PBEsol, harmonic predicts that calcium perchlorate (Ca(ClO4)2) (I-4) has a lowest Γ-point optical phonon frequency (PBEsol, negative if imaginary) of 111 1/cm, a GGA-PBEsol frequency of the top Gamma-point phonon excluding the LO shift of 1126 1/cm, a lowest cell-doubling zone-boundary phonon frequency from PBEsol (imaginary frequencies given as negative) of 41 1/cm, a largest imaginary phonon frequency from PBEsol (shown as negative, 0 if none) of 0 1/cm, a maximum phonon frequency (PBEsol) of 1184 1/cm and a centroid of the PBEsol phonon density of states of 481 1/cm.
harmonic phonons (PBEsol, with r2SCAN's Born charges) gives Rb2TlIn2 (I4/mmm) a lowest Γ-point optical phonon frequency (PBEsol, negative if imaginary) of 11 1/cm, a GGA-PBEsol frequency of the top Gamma-point phonon excluding the LO shift of 198 1/cm, a lowest cell-doubling zone-boundary phonon frequency from PBEsol (imaginary frequencies given as negative) of 6 1/cm, a largest imaginary phonon frequency from PBEsol (shown as negative, 0 if none) of 0 1/cm, a maximum phonon frequency (PBEsol) of 198 1/cm and a centroid of the PBEsol phonon density of states of 68 1/cm.
PBEsol, harmonic predicts that monoclinic lithium metaborate has a lowest Γ-point optical phonon frequency (PBEsol, negative if imaginary) of 95 1/cm, a GGA-PBEsol frequency of the top Gamma-point phonon excluding the LO shift of 1467 1/cm, a lowest cell-doubling zone-boundary phonon frequency from PBEsol (imaginary frequencies given as negative) of 43 1/cm, a largest imaginary phonon frequency from PBEsol (shown as negative, 0 if none) of 0 1/cm, a maximum phonon frequency (PBEsol) of 1566 1/cm and a centroid of the PBEsol phonon density of states of 583 1/cm.
PBEsol, harmonic gives CsRb2K2Br5 (Immm) a lowest Γ-point optical phonon frequency (PBEsol, negative if imaginary) of 31 1/cm, a GGA-PBEsol frequency of the top Gamma-point phonon excluding the LO shift of 127 1/cm, a lowest cell-doubling zone-boundary phonon frequency from PBEsol (imaginary frequencies given as negative) of 14 1/cm, a largest imaginary phonon frequency from PBEsol (shown as negative, 0 if none) of 0 1/cm, a maximum phonon frequency (PBEsol) of 147 1/cm and a centroid of the PBEsol phonon density of states of 72 1/cm.
PBEsol, harmonic gives B8 barium monoxide a lowest Γ-point optical phonon frequency (PBEsol, negative if imaginary) of 81 1/cm, a GGA-PBEsol frequency of the top Gamma-point phonon excluding the LO shift of 427 1/cm, a lowest cell-doubling zone-boundary phonon frequency from PBEsol (imaginary frequencies given as negative) of 49 1/cm, a largest imaginary phonon frequency from PBEsol (shown as negative, 0 if none) of 0 1/cm, a maximum phonon frequency (PBEsol) of 427 1/cm and a centroid of the PBEsol phonon density of states of 174 1/cm. Measurements on BaO (Fm-3m) find a highest zone-centre phonon of 146 cm⁻¹ (infrared TO mode).
PBEsol, harmonic gives Ba2ZrTiO6 (Fm-3m) (element: Ti) a lowest Γ-point optical phonon frequency (PBEsol, negative if imaginary) of 110 1/cm, a GGA-PBEsol frequency of the top Gamma-point phonon excluding the LO shift of 778 1/cm, a lowest cell-doubling zone-boundary phonon frequency from PBEsol (imaginary frequencies given as negative) of 89 1/cm, a largest imaginary phonon frequency from PBEsol (shown as negative, 0 if none) of 0 1/cm, a maximum phonon frequency (PBEsol) of 778 1/cm and a centroid of the PBEsol phonon density of states of 290 1/cm.
PBEsol, harmonic gives Tl2AuTaSe4 (C2) a lowest Γ-point optical phonon frequency (PBEsol, negative if imaginary) of 16 1/cm, a GGA-PBEsol frequency of the top Gamma-point phonon excluding the LO shift of 267 1/cm, a lowest cell-doubling zone-boundary phonon frequency from PBEsol (imaginary frequencies given as negative) of -10 1/cm, a largest imaginary phonon frequency from PBEsol (shown as negative, 0 if none) of -10 1/cm and a maximum phonon frequency (PBEsol) of 273 1/cm.
PBEsol, harmonic predicts that LaO(OH) (P21) has a lowest Γ-point optical phonon frequency (PBEsol, negative if imaginary) of 122 1/cm, a GGA-PBEsol frequency of the top Gamma-point phonon excluding the LO shift of 3294 1/cm, a lowest cell-doubling zone-boundary phonon frequency from PBEsol (imaginary frequencies given as negative) of 46 1/cm, a largest imaginary phonon frequency from PBEsol (shown as negative, 0 if none) of 0 1/cm, a maximum phonon frequency (PBEsol) of 3320 1/cm and a centroid of the PBEsol phonon density of states of 604 1/cm.
PBEsol, harmonic gives La2MgNiO6 (R-3) (element: Ni) a lowest Γ-point optical phonon frequency (PBEsol, negative if imaginary) of 62 1/cm, a GGA-PBEsol frequency of the top Gamma-point phonon excluding the LO shift of 688 1/cm, a lowest cell-doubling zone-boundary phonon frequency from PBEsol (imaginary frequencies given as negative) of 67 1/cm, a largest imaginary phonon frequency from PBEsol (shown as negative, 0 if none) of 0 1/cm, a maximum phonon frequency (PBEsol) of 700 1/cm and a centroid of the PBEsol phonon density of states of 338 1/cm.
PBEsol, harmonic gives Li8Sb2Se (I4/mmm) a lowest Γ-point optical phonon frequency (PBEsol, negative if imaginary) of 77 1/cm, a GGA-PBEsol frequency of the top Gamma-point phonon excluding the LO shift of 416 1/cm, a lowest cell-doubling zone-boundary phonon frequency from PBEsol (imaginary frequencies given as negative) of 44 1/cm, a largest imaginary phonon frequency from PBEsol (shown as negative, 0 if none) of 0 1/cm, a maximum phonon frequency (PBEsol) of 427 1/cm and a centroid of the PBEsol phonon density of states of 239 1/cm.
PBEsol, harmonic gives Tl2ZnF4 (I4/mmm) a lowest Γ-point optical phonon frequency (PBEsol, negative if imaginary) of 33 1/cm, a GGA-PBEsol frequency of the top Gamma-point phonon excluding the LO shift of 385 1/cm, a lowest cell-doubling zone-boundary phonon frequency from PBEsol (imaginary frequencies given as negative) of -12 1/cm and a maximum phonon frequency (PBEsol) of 469 1/cm.
PBEsol, harmonic predicts that AcSbS (P4/nmm) has a lowest Γ-point optical phonon frequency (PBEsol, negative if imaginary) of -80 1/cm, a GGA-PBEsol frequency of the top Gamma-point phonon excluding the LO shift of 216 1/cm, a lowest cell-doubling zone-boundary phonon frequency from PBEsol (imaginary frequencies given as negative) of -82 1/cm, a largest imaginary phonon frequency from PBEsol (shown as negative, 0 if none) of -82 1/cm and a maximum phonon frequency (PBEsol) of 244 1/cm.